Calculated properties

When F3KPd [Pm-3m] is calculated with DFT-HSE06, the ΔEf is -2.03 eV per atom.
Measurements on BaF2 (fluorite, Fm-3m) find a formation enthalpy of -1209 kJ/mol. We ran DFT-PBE on barium fluoride [Cmcm] and found that its ΔEf is -3.70 eV per atom.
We ran r2SCAN+rVV10 on Cl9Tl5V2 [F222] and found that its ΔEf is -1.39 eV per atom.
When B2Ni2Y [I4/mmm] is calculated with DFT-r2SCAN, the ΔEf is -0.48 eV per atom.
We ran DFT-r2SCAN on ordered La2Cd0.5Zn0.5O3S [I-4m2] and found that its ΔEf is -2.85 eV per atom.
When Fe4LiO8V [C2/m] is calculated with r2SCAN+U, the ΔEf is -1.93 eV per atom.
We ran r2SCAN+rVV10 on Ni2P2Sr [I4/mmm] and found that its ΔEf is -0.88 eV per atom.
When cubic perovskite cesium calcium fluoride is calculated with DFT-PBE, the ΔEf is -3.46 eV per atom.
As measured, Sb2S3 (Pnma) has a formation enthalpy of -151.7 kJ/mol (298 K, EMF of concentration cells). We ran DFT-r2SCAN on antimony trisulfide [C2] and found that its ΔEf is -0.27 eV per atom.
We ran r2SCAN+rVV10 on TlTmTe2 [R-3m] and found that its ΔEf is -1.21 eV per atom.
When Cl4I2PtTl2 [I4/mmm] is calculated with r2SCAN+rVV10, the ΔEf is -0.82 eV per atom.
We ran DFT-r2SCAN on NaTe2Tm [R-3m] and found that its ΔEf is -1.55 eV per atom.
When BeCu2SiTe4 [I-42m] is calculated with DFT-r2SCAN, the ΔEf is -0.18 eV per atom.
We ran DFT-HSE06 on LiHoO2 [P21/c] and found that its ΔEf is -3.05 eV per atom.
We ran DFT-r2SCAN on Co3MnN4 [I-42m] and found that its ΔEf is -0.05 eV per atom.
We ran DFT-r2SCAN on GaSnSr [P63/mmc] and found that its ΔEf is -0.64 eV per atom.
We ran HSEsol on lithium tetraselenophosphate [I-42m] and found that its ΔEf is -0.87 eV per atom.
We ran r2SCAN+rVV10 on ordered K0.5Li0.5AlS2 [P21] and found that its ΔEf is -1.42 eV per atom.
When Mo2O6Ta [P42nm] is calculated with r2SCAN+U, the ΔEf is -2.48 eV per atom.
When CdHg4O4 [C2/m] is calculated with r2SCAN+rVV10, the ΔEf is -0.57 eV per atom.
When Cs2HgGeTe4 [I-42m] is calculated with HSEsol, the ΔEf is -0.64 eV per atom.
We ran DFT-PBEsol on CoMn4S8 [C2/m] and found that its ΔEf is -0.65 eV per atom.
When Hg3S2Te [C2] is calculated with r2SCAN+rVV10, the ΔEf is -0.19 eV per atom.
We ran DFT-r2SCAN on Cu2EuNi3 [P6/mmm] and found that its ΔEf is -0.11 eV per atom.